lithium triniobate (LiNb$_3$O$_8$) [P2$_1$/c, No. 14], Cr atom occupying a Nb lattice site (Cr$_{\mathrm{Nb}}$) by the study of a defect in HSE06 (with r2SCAN's lattice and size correction) → depth of the defect donor level from the conduction band edge (HSE06 hybrid functional) 3.16 eV, HSE06 defect acceptor level above the VBM 2.08 eV, HSE06 trap depth of the deepest defect level, relative to the nearest band edge 2.22 eV
Y$_3$ScO$_6$ [R-3, No. 148] by r2SCAN → atomic volume 14 Å³/atom
clausthalite (lead monoselenide) by the study of doping limits (r2SCAN, against HSE06's band edges) → n-type doping limit (E$_{CBM}$ − E$_F$) -0.25 eV, Fermi-level limit for hole doping, measured upward from the top of the valence band -0.57 eV
MgNiIr [Imma], (121) surface by r2SCAN → surface energy per unit area 2.0 J/m^2
MgAlSi [Pnma], (210) surface by PBEsol → surface energy per unit area 0.8 J/m^2
CaBi$_2$O$_6$(0001) [P-31m, No. 162] by r2SCAN → surface energy per unit area 0.7 J/m^2
C15 LaNi$_2$ [Fd-3m, No. 227] by r2SCAN → atomic volume 16 Å³/atom; vs experiment: volume = 16.80 Å³/atom (diffraction)
TlSb$_{15}$Br$_{48}$ [Cm, No. 8] by HSE06+D3 → atomic volume 32 Å³/atom
Ca$_3$Mg$_7$Pt$_4$ [C2/m, No. 12] by r2SCAN → mass per unit volume 5.94 g/cm³, signed distance to the hull of all other phases (positive above) 33 meV/atom, E$_{coh}$ 3.64 eV atom⁻¹, total density of states (TDOS) at E$_F$ 0.38 per eV per atom
β-gallium oxide hydroxide [Pmn2$_1$, No. 31] by r2SCAN+rVV10 → mass per unit volume 5.47 g/cm³, signed distance to the hull of all other phases (positive above) 10 meV/atom, E$_{coh}$ 4.54 eV atom⁻¹; vs experiment: GaO(OH) (orthorhombic, Pnma): density = 5.2 g/cm³
lanthanum strontium aluminate (SrLaAlO$_4$) [I4mm, No. 107], neutral vacancy on the Al sublattice (V$_{\mathrm{Al}}$), at the Al-rich extreme by r2SCAN → formation enthalpy 12.4 eV
L12 LuAl$_3$(211) by r2SCAN → surface energy per unit area 1.4 J/m^2
MgAg3Al [P4/mmm], (110) surface by r2SCAN (remark: on (110), next to Ag and Mg) → r2SCAN E$_{act}$ for surface dissociation of H$_2$ (gas-phase initial state) 0.812 eV, r²SCAN transition state energy for dissociative chemisorption of H$_2$ 0.81 eV
RbHf$_2$Se$_6$(011) [Immm, No. 71] by r2SCAN → surface energy per unit area 0.2 J/m^2
Ta2Nb3C4 [C2/m] by r2SCAN → ΔH$_f$ -0.7 eV atom⁻¹
YNi$_4$As$_2$ [P4$_2$/mnm, No. 136] by r2SCAN → mass per unit volume 8.10 g/cm³, signed distance to the hull of all other phases (positive above) 9 meV/atom, E$_{coh}$ 4.71 eV atom⁻¹, total density of states (TDOS) at E$_F$ 0.73 per eV per atom